NiAs-type MoN [P63/mmc] (-1.6% biaxial strain in the (11-20) plane) was studied in DFT (PBE), where its near-Fermi-level density of states (DOS, window half-width ≈ 0.2 eV) equals 0.446 states/eV per atom and its ⟨v_F⟩ equals 7.152 10⁵ m/s.

rhombohedral InGaSSe [R3m] was studied in DFT-LDA, where its mean atomic volume equals 24.1 Å^3/atom.

Within DFT (PBEsol), Ba-122 (barium iron arsenide) (remark: doubtful) is found to have a near-Fermi-level density of states (DOS, window half-width ≈ 0.2 eV) of 0.672 states/eV per atom.

Within DFT (PBE), hexagonal tungsten dinitride [P6_3/mmc] (ε_[0001] = -1.2%, uniaxial) is found to have a mean atomic volume of 9.6 Å^3/atom. Measurements on unstrained WN2 (R-3m) find a volume of 13.18 Å³/atom (diffraction).